First-principles data

At the PBEsol level, IrGaS (Pmn2<sub>1</sub>) shows a ΔE<sub>f</sub> of -0.5 eV per atom. At the HSE06 level, Nb<sub>2</sub>IrPt<sub>5</sub> (I4/mmm) (uniaxial strain ε = -3% along [100]) shows a volume per atom of 15 A^3/atom. According to GW (G0W0@r²SCAN), SnSr6GeNF (F-43m) (on the lattice of Sr6SnPbNF) has a calculated energy gap of 0.5 eV. According to r²SCAN, magnesium orthosilicate (P-3m1) (uniaxial strain ε = +3.6% along [11-20]) has a volume per atom of 11 A^3/atom. Measurements on unstrained Mg2SiO4 (Pnma) find a volume of 10.36 Å³/atom (295 K, diffraction). At the optB86b-vdW level, Ta<sub>4</sub>NiIr<sub>7</sub> (C2/m) ((001) in-plane biaxial strain of -1%) shows a D(E) averaged from about 0.4 eV below to about 0.4 eV above E<sub>F</sub> of 0.580 states/eV per atom. At the PBEsol+DMFT level, KCoO2 (P4/nmm) (remark: not the ground state) shows a largest long-lived d-shell local moment in the paramagnetic state of 3.652 μ_B and a largest instantaneous d-electron local moment of 3.691 μ_B. At the PBEsol level, ScPt<sub>2</sub>Ga (I-4m2) shows an elastic stiffness coefficient c<sub>13</sub> of 134.1 GPa, an elastic stiffness coefficient c<sub>33</sub> of 244.5 GPa, an elastic stiffness coefficient c<sub>44</sub> of 43.21 GPa, a ħω_p (directional average) of 4.880 eV, an unscreened plasma energy in the basal plane of 5.230 eV and an unscreened plasma frequency along c of 4.091 eV. According to r²SCAN, Cd<sub>5</sub>BeS<sub>4</sub>Se<sub>2</sub> (Pmm2) has a mass per unit volume of 4.873 g/cm^3, a ⟨d<sub>NN</sub>⟩ of 2.437 Å, an a-axis lattice constant of 4.049 Å, a cell parameter along the b axis of 12.38 Å, a lattice constant c of 5.828 Å and a ⟨d⟩ from the Be site to its 4 NNs of 2.265 Å. At the rMS-RPBEl level, Nb2Se3Te (P-6m2) shows a calculated energy gap of 0.0 eV. At the HSE06 level, ScV<sub>3</sub>Ru<sub>4</sub> (P4/mmm) shows a calculated energy gap of 0.0 eV. According to PBEsol, zinc-blende gallium nitride has a calculated min. direct gap of 1.728 eV. In the lab, it shows a band gap of 3.27 eV (zinc-blende, approximate value). According to r²SCAN+SOC, InGa<sub>3</sub>N<sub>3</sub>Sb (P3m1) has a volume per atom of 17 A^3/atom. According to optB86b-vdW, Yb<sub>4</sub>AgPt<sub>3</sub>Sb<sub>4</sub> (P-43m) (remark: doubtful) has a D(E) averaged from about 0.4 eV below to about 0.4 eV above E<sub>F</sub> of 0.547 states/eV per atom. At the HSE06 level, antimony selenide (R-3c) shows a calculated energy gap of 1.2 eV. Measurements on Sb2Se3 (phase not stated) find a band gap of 1.2 eV (direct, approximate). According to r²SCAN+D3(BJ), Cs2Pd2PtSe4 (Fmmm) (-0.75% biaxial strain in the (010) plane) has a volume per atom of 28 A^3/atom. At the r²SCAN level, SrHfPd<sub>2</sub>Al (I-4m2) (remark: doubtful) shows a phonon-limited basal-plane resistivity at 300 K of 57.82 μΩ-cm, a ρ<sub>c</sub> (phonon-limited, 300 K) of 96.58 μΩ-cm, a total EPC strength λ of 0.774 and a mean free path l<sub>e</sub> of conduction electrons at 300 K of 2.413 nm. At the AM05 level, NbRuPtCu (Pmmm) shows a D(E) averaged from about 0.2 eV below to about 0.2 eV above E<sub>F</sub> of 0.248 states/eV per atom and a mean Fermi speed of 4.902 10⁵ m/s. According to r²SCAN, InGa<sub>4</sub>BP<sub>6</sub> (P3m1) has a volume per atom of 20 A^3/atom. According to r²SCAN, Hg<sub>2</sub>Zn<sub>3</sub>S<sub>2</sub>Te<sub>3</sub> (R3m) has a ΔE<sub>f</sub> of -0.5 eV per atom. According to RS-DDH, KNbF6 (Fm-3m) has a calculated min. direct gap of 11.69 eV. According to PBEsol, HP-Bi2O3 (P31c) (+1.6% biaxial strain in the (0001) plane) has a lowest Γ-point phonon frequency excluding acoustic modes (imaginary reported as negative) of 36.95 cm-1, a mean clamped-ion dielectric constant of 7.448, a n<sub>avg</sub> (long-wavelength limit, mean over directions) of 2.729 and a double refraction (n<sub>e</sub> − n<sub>o</sub>) of 0.033. In the lab, unstrained Bi2O3 (monoclinic, P21/c) shows a refractive index of 2.45 (at 589 nm, only one index listed). According to HISS, Cu<sub>2</sub>MgSiS<sub>3</sub>Te (Cm) has a CBM effective mass of 0.34 m_e. According to HSE06, YInSc<sub>2</sub>Al<sub>2</sub>N<sub>6</sub> (Cm) (strained +4.5% in shear between [001] and [010]) has a calculated min. direct gap of 2.607 eV. At the PET-OMat-S (machine-learned potential) level, niobium carbide (Cmcm) (remark: without LO-TO splitting) shows a highest optical phonon frequency at Γ of 560 cm-1.